We ran HSE06 on r2SCAN+rVV10 geometries on polar orthorhombic ZrO$_{2}$ (space group 29) with cation-site Sc at 6.25% and compensating O vacancies on 1.56% of the O sublattice (-3% biaxially strained (001) film, disorder represented by a single Zr$_{30}$Sc$_{2}$O$_{63}$ SQS, concerted polarization flip via Pbcm as the oxygens pass between cations from one side of their plane to the other) and found that its calculated E$_{g}$ (at the transition state) is 4.69 eV. When a Mo atom (bonded to 2 O and 2 Cl, and to 2 Ru and Al of the surface) of intact adsorbed MoO2Cl2 on clean RuAl(110) surface (surface concentration Γ = 1.00 nm⁻²) is calculated with PBEsol ΔSCF on r2SCAN+rVV10 geometries (remark: its lab check passed, but had no case like this; partly dissociated, with a bond stretched by over 18%; its calibration, in a metal, may not carry over; at best metastable, as a reacted form is lower; less sure for a transition metal in a compound), the Mo 3d5/2 core-level binding energy (CLBE, Fermi-level reference, aligned to one measured peak) is 229.28 eV. We ran r²SCAN on substitutional Si on the Ga site adjacent to a H interstitial in zincblende GaAs in F$\bar{4}$3m, cubic (charge 0, C3v symmetry, atom: the defect's H, with 1 Si as neighbours) and found that its on-site force constant along the stiffest axis (all other atoms fixed) is 13.1 eV/Å², its second-largest eigenvalue of the single-atom Hessian (all other atoms frozen) is 2.92 eV/Å², its on-site IFC (softest axis, other atoms fixed) is 2.92 eV/Å² and its ΔZPE (H − D, harmonic approximation) is 66 meV. We ran RPBE//r2SCAN+rVV10 on the reaction Zr(CH3)* + 3 F* → Zr vacancy + ZrF3(CH3)(g) at a top Zr atom (originally bonded to already come out onto the surface, 6.4 Å from its site, and has 6 F) on ZrO$_{2}$($\bar{1}$11) (monoclinic, fluorinated surface, 18.0 F/nm²) (restructured surface, 1.33 nm² supercell) (remark: not checked against measurements; includes a rearrangement of the surface; the surface has many rebuilt forms, and lower ones may exist; the surface is metastable, as it has a lower form) and found that its ΔE$_{des}$ of the etch product is -1.16 eV. We ran rev-vdW-DF2//r2SCAN+rVV10 on the reaction SiHCl3(g) → SiHCl2* + Cl* (dissociative adsorption) at two neighbouring top atoms (bare Si and bare Si) on otherwise H-passivated Si(111) surface (periodic surface cell, 1.15 nm²) (remark: not checked against measurements) and found that its adsorption energy of the reactant before it reacts (negative values mean binding) is -0.36 eV and its ΔE$_{rxn}$ from the separated reactants to the product is -2.61 eV. When cubic Cu in Fm$\bar{3}$m, cubic is calculated with RPBE on rescaled r2SCAN geometries, the bulk DOS at the Fermi level is 0.309 states/(eV atom). When substitutional Cl at the O site in amorphous In$_{2}$O$_{3}$ (charge -1, as a chloride ion, with two electrons trapped near it, with Cl bonded to In at 2.55 Å, In at 2.61 Å, In at 2.71 Å) is calculated with r²SCAN (remark: a learned potential made the glass; in a larger cell the conduction band may take its electrons), the highest defect-mode frequency in the harmonic, fixed-host approximation is 279 1/cm and the AIM charge q(Cl) of that atom is -0.67 e. We ran scalar-relativistic r2SCAN on an isolated Br⁰–Mo⁰ atom pair (lowest-energy state found, μ > 0 for Mo(δ+) polarity) and found that its dipole moment at a separation of 0.7 Å is -2.78 D, its dipole moment at a separation of 0.8 Å is -1.65 D, its dipole moment at a separation of 0.9 Å is -1.15 D, its dipole moment at a separation of 1 Å is -0.39 D, its dipole moment at a separation of 1.1 Å is -2.25 D and its dipole moment at a separation of 1.2 Å is -1.21 D. When transition state 1 of the Ge(SiH$_{3}$)(OH)$_{2}$-SiH$_{3}$ + HF$_{2}$⁻ reaction in water (Ge–Si scission, cluster model of SiGe) (4 further explicit waters, etchant at 1 mol/L, direct path with no adduct; at this point: Ge-F forms and Ge-Si breaks) is calculated with B3LYP-D4/C-PCM, the length of the Ge–Si bond to the leaving group is 3.673 Å, the imag. freq. (abs. value) is 32 1/cm, the bond-forming Ge–F distance is 1.818 Å and the attack angle relative to the bond to the leaving group is 158 deg. We ran rev-vdW-DF2 with HSE06 band edges on a Mg interstitial in Y$_{3}$Al$_{5}$O$_{12}$ garnet (chemical potentials referenced to the elemental phases) (remark: a lower state may be missing; not checked against measurements) and found that its defect formation energy with E$_{F}$ halfway between the VBM and CBM is 0.90 eV and its q minimizing the formation energy E$_{f}$(q) at E$_{F}$ = E$_{g}$/2 above the VBM is 2 e. We ran r²SCAN on hexagonal ZrB$_{2}$ in P6/mmm, hexagonal and found that its ΔE$_{f}$ is -1.07 eV/atom. As measured, ZrB2 (P6/mmm) has a formation enthalpy of -310 kJ/mol (298 K, vapour pressure). When CH$_{3}$C(C)CHC(C)CH$_{3}$ adsorbed on Ru(0001) with an O precoverage of 9.8 nm⁻² (cell cross-section 1.02 nm^2) is calculated with rev-vdW-DF2 (remark: this method missed its lab check on clean surfaces), the ΔE$_{f}$ [CH$_{4}$(g)/H$_{2}$(g) reference] is 6.06 eV and the ΔΔE_ads vs. clean surface (positive = weaker binding) is 1.42 eV.